Compound, Space group, Case, Functional, Remark, Result, measured
CaZrO3, #156, -1% (0001) biaxial strain, DFT (LDA), -, volume 11.9 Å³/atom, unstrained CaZrO3 (Pm-3m): volume 12.99 Å³/atom (diffraction)
Pd2MnNiO4, P2/m, on the lattice of Pd2CoNiO4, optB88-vdW, -, density of states within about 0.2 eV of the Fermi level 0.493 states/eV per atom; spin polarisation near the Fermi level -16.10 %; largest spin moment on one atom 2.468 μB, -
CuCo, #187, -, DFT-PBE, -, theoretical band gap 0.00 eV, -
Cs2Pb2Cl3Br3, Pmm2, -, MS2, doubtful: the result may have an error that comes from the set-up or the analysis, mean electron effective mass 0.25 m_e, -